DFT results

* MgCdHgMnO4 (space group #8): PBEsol (remark: not the ground state) ΔEf -1.30 eV/atom
* CoAl3 (space group #123): PET-OMat-S (machine-learned potential) V/N 14.2 Å³ per atom
* ordered PtS0.75Se1.25 (space group #156): rVV10 V/N 20.7 Å³ per atom
* Ga2Al3P3As2 (space group #160): HSE03+SOC calculated minimum direct energy gap 1.940 eV
* Rb2LiInF6 (space group #225): HSE06 calculated band gap 7.85 eV
* BaAuSi (space group #51): PET-OMAD-S (machine-learned potential) V/N 26.2 Å³ per atom
* Zr2TiPt3GeSi2 (space group #44), shear strain of +0.75% between the [010] and [001] directions: r2SCAN lowest optical phonon frequency at Γ (imaginary shown as negative) 95.46 cm⁻¹, average high-frequency dielectric constant 15.81, isotropically averaged refractive index n(λ → ∞) 3.976
* LaAuOS (space group #67): HSE06 ΔEf -2.11 eV/atom
* WTi5N3 (space group P3m1), on the lattice of WMo5N3: HSE06 calculated band gap 0.00 eV
* Ni4SiAs3 (space group #187): PET-OMat-S (machine-learned potential) bulk modulus B 142 GPa
* TiRu5 (space group #189): LAK near-Fermi-level density of states (DOS, window half-width ≈ 0.2 eV) 1.272 states/eV per atom
* Hf2AlSi2 (space group #71): PET-MAD-S 1.6 (machine-learned potential) V/N 16.5 Å³ per atom
* Hf3NbPd2 (space group #99): r2SCAN ΔEf -0.40 eV/atom
* Sn3Pb3S2Se4 (space group #5), under biaxial strain of +1% in the (010) plane, other dimensions fixed: r2SCAN energy difference ΔE with respect to the unstrained lattice 1.936 meV/atom, average in-plane normal stress (+ tensile, − compressive) 1.087 GPa
* Ba3Mg3AsN2H3 (space group #146): TM average electron effective mass 0.52 m0
* ZnSc2Hf (space group #123): r2SCAN ρ 6.627 g/cm³, ⟨dNN⟩ 2.979 angstrom, length of lattice vector a 3.211 angstrom, unit-cell parameter c 8.112 angstrom, avg. NN distance at the Zn site (12 neighbors) 3.010 angstrom
* Ga2AlNAs2 (space group Cm): AM05 near-Fermi-level density of states (DOS, window half-width ≈ 0.4 eV) 0.042 states/eV per atom
* CoSb2 (space group I4/mcm): PBEsol (remark: without LO-TO splitting) highest-frequency Γ mode without LO–TO splitting 168 cm⁻¹
* WP2 (tungsten diphosphide) (space group #36), (001)-plane biaxial strain: -1%: PBEsol V/N 14.3 Å³ per atom; vs experiment: unstrained WP2 (Cmc21): volume 14.64 Å³/atom (diffraction)
* Mo3W3Pt2 (space group C2): BEEF-vdW V/N 16.0 Å³ per atom
* Nb2WPt (space group #71): PBEsol V/N 16.5 Å³ per atom
* Ta2Ni2Sn (space group #65): PET-OMat-S (machine-learned potential) lowest optical phonon frequency at Γ (imaginary shown as negative) 76.65 cm⁻¹
* Y3PtNi2 (space group #123): HSE06 V/N 19.9 Å³ per atom
* Sc3GaInN5 (space group #44): vdW-DF3-opt2 V/N 11.3 Å³ per atom